DFT results

We ran AM05 on ZrNiGe4 [P4/mmm, No. 123] (-1% biaxial strain parallel to (001)) and found that its density of states N(E) averaged over approximately E_F ± 0.2 eV is 0.433 states/eV per atom. When CoGe2 [C2/m] (+1% biaxial strain in the (001) plane) is calculated with BEEF-vdW, the density of states N(E) averaged over approximately E_F ± 0.2 eV is 0.516 states/eV per atom. When UFe2Si2 [I4/mmm, No. 139] (+1.5% biaxial strain parallel to (001)) is calculated with LDA (VWN), the density of states N(E) averaged over approximately E_F ± 0.2 eV is 0.891 states/eV per atom and the maximum atom-resolved spin moment is 0.001 Bohr magnetons. When Sc6GeC [P2/m, No. 10] is calculated with r²SCAN (remark: doubtful: the average over energy may be far from the value at the Fermi level itself, and can even change the other way), the density of states N(E) averaged over approximately E_F ± 0.2 eV is 1.121 states/eV per atom. When La3Ru2Ga3 [C2/m, No. 12] is calculated with GGA-PBEsol, the density of states N(E) averaged over approximately E_F ± 0.2 eV is 0.617 states/eV per atom, the G_Hill is 32.55 GPa, the VRH Young's modulus is 84.95 GPa, the Voigt-Reuss-Hill Poisson ratio ν_VRH is 0.305, the longitudinal sound velocity v_l (polycrystalline) is 3.899 km s⁻¹ and the v_t (polycrystal) is 2.066 km s⁻¹. We ran AM05 on V3Cr5 [Im-3m, No. 229] and found that its density of states N(E) averaged over approximately E_F ± 0.2 eV is 0.616 states/eV per atom. We ran r²SCAN on Hf2Mn2Zn [Immm, No. 71] and found that its density of states N(E) averaged over approximately E_F ± 0.2 eV is 1.059 states/eV per atom. Experiment gives unstrained MnAu2 (tetragonal, I4/mmm) an ordered moment of 3.04 μB (for Mn, 290 K). When MnAu2 [C2/m] (on the lattice of MnPd2) is calculated with optPBE-vdW, the density of states N(E) averaged over approximately E_F ± 0.2 eV is 0.513 states/eV per atom and the maximum atom-resolved spin moment is 3.674 Bohr magnetons. We ran vdW-DF-C09 on LaZrAgN [Cmcm, No. 63] (-1% biaxial strain parallel to (100)) and found that its density of states N(E) averaged over approximately E_F ± 0.2 eV is 0.655 states/eV per atom. We ran DFT-LDA on NaTiHfTe4 [Cm, No. 8] and found that its density of states N(E) averaged over approximately E_F ± 0.2 eV is 0.691 states/eV per atom. When UAuSb2 [P4/nmm, No. 129] is calculated with HSE (remark: not the ground state), the density of states N(E) averaged over approximately E_F ± 0.2 eV is 0.305 states/eV per atom, the spin polarisation in the vicinity of the Fermi level is 36.15 % and the maximum atom-resolved spin moment is 2.688 Bohr magnetons. When C15 ZrCo2 (+0.5% biaxial strain parallel to (001)) is calculated with r²SCAN, the density of states N(E) averaged over approximately E_F ± 0.2 eV is 1.220 states/eV per atom, the energy relative to the unstrained structure is 0.678 meV/atom and the mean in-plane stress σ_∥ (positive = tensile) is 1.542 GPa. We ran HSE12s on Sc3AuGa3Ge2 [P-62m, No. 189] (using the Sc3NiGa3Ge2 cell parameters) and found that its density of states N(E) averaged over approximately E_F ± 0.2 eV is 0.425 states/eV per atom. When AuMnS2 [P2/c] is calculated with GGA-PBEsol, the density of states N(E) averaged over approximately E_F ± 0.2 eV is 0.386 states/eV per atom, the spin polarisation in the vicinity of the Fermi level is -69.94 %, the G_Hill is 40.50 GPa, the VRH Young's modulus is 108.2 GPa, the maximum atom-resolved spin moment is 1.969 Bohr magnetons and the Voigt-Reuss-Hill Poisson ratio ν_VRH is 0.336. We ran HSE on VCrP8 [C2, No. 5] (remark: doubtful: a missing or small moment may come from starting with too little spin, or none) and found that its density of states N(E) averaged over approximately E_F ± 0.2 eV is 0.245 states/eV per atom. We ran r²SCAN on PdAs2O6 (palladium metaarsenate) [P-31m, No. 162] (+1% (10-10) biaxial strain, out-of-plane dimension fixed) and found that its density of states N(E) averaged over approximately E_F ± 0.2 eV is 0.450 states/eV per atom, its energy relative to the unstrained structure is 1.939 meV/atom and its mean in-plane stress σ_∥ (positive = tensile) is 3.422 GPa. As measured, unstrained TiCo2Al (Fm-3m) has an ordered moment of 0.35 μB (for Co). When TiCo2Al [P4/mmm] (on the lattice of TiRu2Al) is calculated with GGA-PBEsol, the density of states N(E) averaged over approximately E_F ± 0.2 eV is 0.507 states/eV per atom, the average Fermi velocity is 3.310 10⁵ m/s, the spin polarisation in the vicinity of the Fermi level is 56.31 % and the maximum atom-resolved spin moment is 0.695 Bohr magnetons. When Ru5Ni3 [Im-3m, No. 229] is calculated with MS-B86bl, the density of states N(E) averaged over approximately E_F ± 0.2 eV is 1.161 states/eV per atom, the spin polarisation in the vicinity of the Fermi level is 23.62 % and the maximum atom-resolved spin moment is 1.052 Bohr magnetons. We ran HSE on La4CoBiSb [Amm2, No. 38] (under uniaxial strain of +1.5% in the [100] direction) and found that its density of states N(E) averaged over approximately E_F ± 0.2 eV is 0.520 states/eV per atom, its energy relative to the unstrained structure is 1.772 meV/atom and its tension-positive uniaxial stress is 1.189 GPa. When La2Mn2CSi2 [C2/m] is calculated with DFT-LDA, the density of states N(E) averaged over approximately E_F ± 0.2 eV is 0.867 states/eV per atom. When CoCu5Al4 [P3m1] is calculated with HSE (remark: doubtful: the run may have ended in a false, metastable or unconverged electronic or spin state), the density of states N(E) averaged over approximately E_F ± 0.2 eV is 0.283 states/eV per atom, the spin polarisation in the vicinity of the Fermi level is -14.51 % and the maximum atom-resolved spin moment is 2.237 Bohr magnetons. When Ti4SnSb [P-6m2, No. 187] is calculated with MS2, the density of states N(E) averaged over approximately E_F ± 0.2 eV is 1.110 states/eV per atom. We ran r²SCAN on Ag4Al3 [I4mm, No. 107] (-1.2% biaxial strain parallel to (001)) (remark: doubtful) and found that its density of states N(E) averaged over approximately E_F ± 0.2 eV is 0.362 states/eV per atom. We ran r²SCAN on MgLu2S3 [P-3m1, No. 164] and found that its density of states N(E) averaged over approximately E_F ± 0.2 eV is 0.247 states/eV per atom, its G_Hill is 50.78 GPa, its VRH Young's modulus is 129.1 GPa, its stiffness matrix element C11 is 152.2 GPa, its stiffness matrix element C12 is 58.73 GPa and its stiffness matrix element C13 is 67.88 GPa. When Mo4AuGeC2 [P-6m2, No. 187] is calculated with GGA-PBEsol, the density of states N(E) averaged over approximately E_F ± 0.2 eV is 0.572 states/eV per atom, the G_Hill is 83.93 GPa, the VRH Young's modulus is 224.9 GPa, the stiffness matrix element C11 is 348.2 GPa, the stiffness matrix element C12 is 146.3 GPa and the stiffness matrix element C13 is 194.7 GPa. We ran DFT-LDA on Hf2IrSi2 [C2/m, No. 12] (6 GPa) and found that its density of states N(E) averaged over approximately E_F ± 0.2 eV is 0.466 states/eV per atom. When Li2TaBiSe6 [R-3] is calculated with HSE (remark: doubtful), the density of states N(E) averaged over approximately E_F ± 0.2 eV is 0.518 states/eV per atom. When WAu3 [Pmmn, No. 59] (under uniaxial strain of +0.75% in the [010] direction) is calculated with r²SCAN, the density of states N(E) averaged over approximately E_F ± 0.2 eV is 1.032 states/eV per atom, the energy relative to the unstrained structure is 0.310 meV/atom and the tension-positive uniaxial stress is 0.781 GPa. When Ba2PtNiS6 [Fm-3m, No. 225] (3 GPa) is calculated with LAK, the density of states N(E) averaged over approximately E_F ± 0.2 eV is 1.012 states/eV per atom. We ran rev-vdW-DF2 on TaHf2S2Se4 [P3m1, No. 156] and found that its density of states N(E) averaged over approximately E_F ± 0.2 eV is 0.327 states/eV per atom. In the lab, unstrained Fe0.5Ni0.5 (alloy, Fm-3m) shows an ordered moment of 2.54 μB (single crystal, for Fe, 300 K, disordered, neutron scattering). We ran r²SCAN on L10 NiFe [P4/mmm] (+2.25% shear strain between [100] and [001]) and found that its density of states N(E) averaged over approximately E_F ± 0.2 eV is 0.608 states/eV per atom, its average Fermi velocity is 5.248 10⁵ m/s, its spin polarisation in the vicinity of the Fermi level is -56.14 %, its maximum atom-resolved spin moment is 2.929 Bohr magnetons, its energy relative to the unstrained structure is 1.962 meV/atom and its shearing stress is 2.595 GPa. We ran HSE on Pt4Te [P-42_1c, No. 114] (remark: doubtful: the average over energy may be far from the value at the Fermi level itself, and can even change the other way) and found that its density of states N(E) averaged over approximately E_F ± 0.2 eV is 0.351 states/eV per atom.